BiAuK2 [Cmcm, #63] was studied in PBE, where its volume equals 36.9 Å³/atom. Within rev-vdW-DF2, PtS-type PtO is found to have a crystal density of 13.46 g cm⁻³ and a DOS at EF of 0.25 per eV per atom. Experiment gives it a density of 14.1 g/cm³. Within r²SCAN, NiHf2S [P63/mmc, #194] is found to have a net magnetic moment μ of 0.00 μ_B/atom. TiSrF6 [R-3m, #166] was studied in r2SCAN+U, where its net magnetic moment μ equals 0.00 μ_B/atom. AlBePTe [Pmn21, #31] was studied in HSE06, where its theoretical smallest valence-to-conduction band separation at the same k-point equals 2.40 eV. BaZn(OH)4 [P4bm] was studied in r2SCAN+rVV10, where its volume equals 11.1 Å³/atom. Within PBE, CuB3S4 [P21/m, #11] is found to have a formation energy of -0.22 eV/atom. Within HSE06, Mg2AlO5B [P2/m, #10] is found to have a theoretical smallest valence-to-conduction band separation at the same k-point of 7.21 eV. WCsSbO6 [Imma, #74] was studied in r²SCAN, where its volume equals 15.2 Å³/atom. Within HSE06, CuCaCsC4 [I-4m2, #119] is found to have a theoretical smallest valence-to-conduction band separation at the same k-point of 3.78 eV. Within r²SCAN, RhLiTe4 [P21/c, #14] is found to have a formation energy of -0.52 eV/atom. HfMnP [Pnma] was studied in r²SCAN, where its dimensionless magnetic hardness calculated self-consistently with r²SCAN equals 1.30, its upper bound on (BH)_max from self-consistent r2SCAN equals 63 kJ/m³ and its r2SCAN saturation magnetization μ_0M_s equals 0.56 T. CsLi2BS3 [Pmmn] was studied in r²SCAN, where its volume equals 21.2 Å³/atom. Measurements on CsLi2BS3 (Pnma) find a volume of 23.10 Å³/atom (diffraction). TaMnO3F [Pc, #7] was studied in r2SCAN+U, where its min(donor d weight at VB edge, acceptor d weight at CB edge) equals 55 %. HfMgK2Se4 [P2/c, #13] was studied in r2SCAN+rVV10, where its crystal density equals 4.83 g cm⁻³, its formation energy ΔEcp relative to the most competing phases equals -16 meV/atom and its cohesive energy of the solid equals 4.21 eV/atom. Within rev-vdW-DF2, Au4P2S6 [P-1, #2] is found to have a volume of 22.8 Å³/atom. Nb3Ba2RbO10 [Amm2, #38] was studied in r²SCAN, where its net magnetic moment μ equals 0.00 μ_B/atom. Within r²SCAN, antiperovskite Co3FeN is found to have a net magnetic moment μ of 1.60 μ_B/atom. Within r²SCAN, ZnPt2Mo [Pmma, #51] (spin-unpolarized) is found to have a formation energy of -0.43 eV/atom. Within r²SCAN, TiMnP [P-62m] (no spin) is found to have a crystal density of 6.03 g cm⁻³, a cohesive energy of the solid of 4.70 eV/atom and a DOS at EF of 0.72 per eV per atom. Cd5Te3Se2 [R3m, #160] was studied in rev-vdW-DF2, where its formation energy equals -0.44 eV/atom. RbAlSi [P4/nmm] was studied in r2SCAN+rVV10, where its net magnetic moment μ equals 0.00 μ_B/atom. NaOH [Imm2, #44] was studied in r2SCAN+D3, where its formation energy equals -1.45 eV/atom. When NaOH (Cmcm) is measured, the formation enthalpy is -1.4704 eV/atom (298.15 K). Within r²SCAN, ZrCaTlF7 [Cmcm, #63] is found to have a volume of 16.4 Å³/atom.